TlIn5Se7 (P21/m): theory against experiment

Volume: calculated: r2SCAN+rVV10 26 Å³/atom | experiment: 25.80 Å³/atom (diffraction)